First-principles data

Calculations on MgMoN2 [P63/mmc] (biaxially strained by +3% in the (0001) plane, cell otherwise fixed) with HSE12 yield a calculated band gap E_g of 0.89 eV. Calculations on RbBe2BO3F2 [R32] with HSE yield an atomic volume of 12.8 A^3/atom. When RbBe2BO3F2 (R32) is measured, the volume is 12.53 Å³/atom (293 K, diffraction). With r²SCAN, we obtain for Mg2YAg [F-43m] a heat of formation of -0.19 eV/atom. Calculations on SrCu4P2 [R-3m] with r²SCAN yield an atomic volume of 15.6 A^3/atom. Calculations on AuNi2Sn [P4/mmm] with N12 yield a ρλ perpendicular to the c-axis of 10.54 10⁻¹⁶ Ω m² and a ρλ figure of merit for c-axis transport of 16.25 10⁻¹⁶ Ω m². Calculations on Pd2CuSn4 [R-3m] with AM05 yield a N(E) within ~0.2 eV of E_F of 0.373 states/eV per atom. With MACE-MPA-0 (machine-learned potential), we obtain for Hf3NbC2N2 [Pmm2] a G_H of 174.6 GPa, a Hill-averaged Young's modulus of 434.1 GPa, a Poisson's ratio (Voigt–Reuss–Hill average) of 0.243, a polycrystalline longitudinal sound velocity of 6.567 km s⁻¹, an isotropic aggregate V_S of 3.825 km s⁻¹ and a Debye temperature Θ_D from the average sound velocity of 554.3 K. With GFN1-xTB (tight binding), we obtain for ordered ZrS1.25Se0.75 [Pm] (remark: doubtful: it relaxed to a cell whose proportions differ from the given one's by over 8%) a lowest zone-centre optic mode frequency (negative when imaginary) of 24.50 cm⁻¹. Calculations on K2NaN9 [C2/m] with GGA-PBEsol yield a polycrystalline longitudinal sound velocity of 3.927 km s⁻¹, an isotropic aggregate V_S of 1.727 km s⁻¹ and a Debye temperature Θ_D from the average sound velocity of 221.2 K. Calculations on Pt2Si2S5O [Cm] with rVV10 yield an electron band mass of 0.49 m0. Calculations on Mn4ZnAl [Cmmm] with vdW-DF3-opt2 yield a N(E) within ~0.2 eV of E_F of 0.846 states/eV per atom. Calculations on Nb3Ni2 [I4/mmm] (lattice fixed to that of Nb3Pd2) with GGA-PBEsol yield a N(E) within ~0.2 eV of E_F of 1.040 states/eV per atom. With PET-OMAD-S (machine-learned potential), we obtain for Ti2VC3 [P-3m1] a G_H of 162.4 GPa, a Hill-averaged Young's modulus of 400.6 GPa, an elastic constant C11 of 460.0 GPa, an elastic constant C12 of 132.5 GPa, an elastic constant C13 of 158.2 GPa and an elastic constant C33 of 433.4 GPa. Calculations on AuAl3P4 [P3m1] with r²SCAN yield an atomic volume of 20.7 A^3/atom. With GGA-PBEsol, we obtain for AlPt [Pmma] a heat of formation of -0.94 eV/atom. When AlPt (P213) is measured, the formation enthalpy is -199.9 kJ/mol (quoted from the de Boer and Pretorius compilations). With GGA-PBEsol, we obtain for YZr2B6 [P6/mmm] a N(E) within ~0.2 eV of E_F of 0.171 states/eV per atom, a G_H of 216.9 GPa, a Hill-averaged Young's modulus of 491.1 GPa, an elastic constant C11 of 521.1 GPa, an elastic constant C12 of 46.34 GPa and an elastic constant C13 of 114.5 GPa.